Computed values

Crystal  Symmetry  System  Functional  Remark  Result  experiment
potassium cadmium antimonide (KCdSb)  P4/nmm, no. 129  $\mathrm{In_{Cd}}$, 1 out of 8  DFT (PBE)  doubtful: it includes the strain energy of another functional's geometry  substitution energy E$_{sub}$ 0.20 eV  -
ordered In$_{0.8}$Al$_{0.2}$P$_{0.4}$As$_{0.6}$  C2, no. 5  (100)-oriented surface, 18.7 Å thick film  DFT (PBEsol)  -  surface formation energy 0.88 J/m²  -
intermetallic CoGa$_3$  P4$_2$/mnm, no. 136  -  DFT-LDA  -  computed bandgap 0.00 eV  band gap = 0 eV (tetragonal, a metal, no gap)
ordered Zr$_{0.5}$Ti$_{0.5}$N  P-6m2, no. 187  (11-20)-oriented surface, 9.1 Å thick film  r2SCAN meta-GGA  -  D(E) averaged from about 0.2 eV below to about 0.2 eV above E$_F$ 0.406 states/eV per atom  -
ordered Cd$_{0.25}$Mg$_{0.75}$Se$_{0.25}$Te$_{0.75}$  Pmm2, no. 25  $\mathrm{In_{Mg}}$ (next to 1 Se and 3 Te), 1 out of 12  DFT (PBEsol)  doubtful: the moment doesn't fit the electron count, so bands are partly filled on this k-mesh  net μ$_{spin}$ per cell 0.501 Bohr magnetons; largest local magnetic moment (spin contribution) 0.111 Bohr magnetons  -
lanthanum copper silicide (LaCu$_2$Si$_2$)  I4/mmm, no. 139  (100)-oriented surface, 6.2 Å thick film  DFT (PBE)  -  surface formation energy 1.44 J/m²  -
Mn2SeTe  P4mm  -  rev-vdW-DF2  -  D(E) averaged from about 0.2 eV below to about 0.2 eV above E$_F$ 0.679 states/eV per atom; ⟨v$_F$⟩ 2.655 10⁵ m/s; spin polarisation of the electronic states near the Fermi level 44.29 %; largest local magnetic moment (spin contribution) 1.574 Bohr magnetons  -
ordered Cd$_{0.25}$Mg$_{0.5}$Zn$_{0.25}$Se$_{0.5}$Te$_{0.5}$  Cmm2, no. 35  -  DFT (PBE)  -  v$_L$ (polycrystal) 3.752 km s⁻¹; transverse sound velocity v$_t$ of the polycrystalline aggregate 1.889 km s⁻¹; Debye temperature Θ$_D$ from the average sound velocity 202.9 K  -
tin dioxide  I4/m, no. 87  -  DFT (PBEsol)  -  a-axis length 10.69 Å; lattice parameter c 3.202 Å  -
ordered In$_{0.5}$Al$_{0.5}$Sb  R3m, no. 160  $\mathrm{Sn_{Sb}}$ (next to 3 Al and 1 In), 1 out of 14  DFT (PBE)  doubtful  substitution energy E$_{sub}$ 0.79 eV  -
B$_2$CTe  -  atomically thin sheet  DFT (PBEsol)  -  a-axis length 3.057 Å; z$_{max}$ − z$_{min}$ of the atomic positions 3.062 Å  -
LiPSe$_2$Te$_2$Zn  C2, no. 5  -  r2SCAN meta-GGA  -  hole conductivity effective mass (directional harmonic mean) 0.613 m_0  -
intermetallic TiCu  -  (001)-cut slab, approx. thickness 12 Å, Ni instead of the outermost Ti  DFT (PBE)  doubtful  D(E) averaged from about 0.2 eV below to about 0.2 eV above E$_F$ 0.785 states/eV per atom  -
Bi2InSbTe6  -  sheet  r2SCAN meta-GGA  doubtful  conduction band minimum below the vacuum level 4.74 eV  -
w-aluminum nitride  -  (10-10)-oriented surface, 8.1 Å thick film  r2SCAN meta-GGA  -  surface formation energy 2.39 J/m²  -
cesium hexafluorosilicate  Fm-3m, no. 225  (110)-oriented surface, 12.5 Å thick film  DFT (PBEsol)  -  computed bandgap 6.57 eV  -
arsenic triselenide  C2/m, no. 12  atomically thin sheet, 2-layer slab  PW91  -  computed smallest valence-to-conduction band gap at the same k-point 0.784 eV  bulk As2Se3 (phase not stated): smallest direct gap = 2.0 eV (single crystal, 300 K, optical absorption)
wurtzite magnesium oxide  P6$_3$mc, no. 186  $\mathrm{Va_{Mg}}^{×}$, magnesium-rich, 36 atoms/cell  DFT (PBE)  -  E$_{form}$ 8.51 eV  -
L12 AlFe$_3$  -  -  DFT (PBE)  -  total magnetic moment per atom 1.69 μ_B/atom  AlFe3 (Fm-3m): saturation moment per atom = 1.3 μB
MgNSe$_3$  -  $\mathrm{Se_{Mg}}^{×}$ in a sheet, 30-atom supercell  DFT (PBEsol)  doubtful  E$_{vac}$ − E$_F$ 4.97 eV  -
Rb2CaH4  I4/mmm  -  DFT (PBEsol)  -  a-axis length 4.439 Å; lattice parameter c 14.58 Å; ρ$_{calc}$ 2.486 g/cm³; nearest-neighbor distance averaged over all atoms 2.419 Å; shortest interatomic distance d$_{min}$ 2.220 Å  a = 4.498, c = 14.829 Å (diffraction)
hcp lithium  P6$_3$/mmc, no. 194  (0001)-oriented surface, 12.7 Å thick film  PET-MAD-S 1.6 (machine-learned potential)  -  surface formation energy 0.51 J/m²  -
Al$_2$NP  R3m, no. 160  (11-20)-oriented surface, 6.9 Å thick film  DFT (PBE)  -  conduction band minimum below the vacuum level 3.88 eV  -
BaLiO$_6$ReSr  F-43m, no. 216  -  SevenNet-l3i5 (machine-learned potential)  -  average volume per atom 13.3 Å^3/atom  -